Calculated properties

Q: What does GGA-PBEsol give for Ba2Nb2O7 (Cmc21)?
A: The volume is 14.6 Å³ per atom.

Q: What does r2SCAN meta-GGA give for rhombohedral KN₂O₂ScZr₂ (R3m, No. 160)?
A: The volume is 12.9 Å³ per atom.

Task: estimate the r2SCAN meta-GGA result for MnB (Cmcm).
Answer: volume 8.3 Å³ per atom
Measurements on MnB (Pnma) find a volume of 8.58 Å³/atom (diffraction).

Q: What does r2SCAN meta-GGA give for HgW2SeS3 (P2/m)?
A: The volume is 20.9 Å³ per atom.

Task: estimate the r2SCAN meta-GGA result for Li4Mg7Co2Ni12Cu4Bi16 (R-3m).
Answer: volume 19.8 Å³ per atom

Task: estimate the BEEF-vdW result for cubic Mg₂₃Y₆ (Fm3̄m, No. 225).
Answer: volume 25.0 Å³ per atom

Task: estimate the r2SCAN0 result for cubic ordered Mg₀.₉₃₇₅Zn₀.₀₆₂₅O (F4̄3m, No. 216).
Answer: volume 9.2 Å³ per atom

Q: What does r2SCAN meta-GGA give for hexagonal AsCuS₃Sr₄ (P6₃/mmc, No. 194)?
A: The volume is 25.8 Å³ per atom.

Task: estimate the HSE06 hybrid DFT result for rhombohedral GaLaO₃ (R3̄c, No. 167).
Answer: volume 11.8 Å³ per atom
Measurements on it find a volume of 11.91 Å³/atom (diffraction).

Q: What does r2SCAN meta-GGA give for trigonal Mo₃ReSi₈ (P3₂21, No. 154)?
A: The volume is 13.2 Å³ per atom.

Task: estimate the r2SCAN+rVV10 result for tetragonal Au₂S₄SnZn (I4̄, No. 82).
Answer: volume 22.2 Å³ per atom

Task: estimate the PBE0 result for monoclinic AlO₁₄P₄V (P2₁, No. 4).
Answer: volume 12.2 Å³ per atom

Q: What does r2SCAN meta-GGA give for tetragonal KLaO (P4/nmm, No. 129)?
A: The volume is 41.0 Å³ per atom.

Task: estimate the r2SCAN+U result for triclinic Ca₄MnNi₄O₂₈P₇ (P1, No. 1).
Answer: volume 11.4 Å³ per atom

Q: What does r2SCAN+rVV10 give for KGaGe4Se10 (I-4)?
A: The volume is 35.0 Å³ per atom.

Task: estimate the r2SCAN meta-GGA result for trigonal OTlZr₂ (P3̄m1, No. 164).
Answer: volume 18.1 Å³ per atom

Task: estimate the r2SCAN+rVV10 result for CsLiMoO4 (F-43m).
Answer: volume 20.9 Å³ per atom

Q: What does r2SCAN meta-GGA give for tetragonal B₂Co₂La (I4/mmm, No. 139)?
A: The volume is 13.2 Å³ per atom.

Task: estimate the HSEsol result for Mg11Hg4GeTe16 (P1).
Answer: volume 33.0 Å³ per atom

Task: estimate the r2SCAN+rVV10 result for orthorhombic HfN₂Ra (Cmce, No. 64).
Answer: volume 20.8 Å³ per atom

Q: What does r2SCAN meta-GGA give for monoclinic Ge₂K₂O₅ (P2₁/c, No. 14)?
A: The volume is 17.6 Å³ per atom.

Task: estimate the r2SCAN meta-GGA result for tetragonal MgSi₂Sm₂ (P4/mbm, No. 127).
Answer: volume 23.0 Å³ per atom

Task: estimate the r2SCAN+D4 result for triclinic Sb₇Se₁₇Ti₄ (P1, No. 1).
Answer: volume 27.5 Å³ per atom

Task: estimate the r2SCAN meta-GGA result for antifluorite K₂Se.
Answer: volume 37.8 Å³ per atom
Measurements on K2Se (Fm-3m) find a volume of 37.69 Å³/atom (diffraction).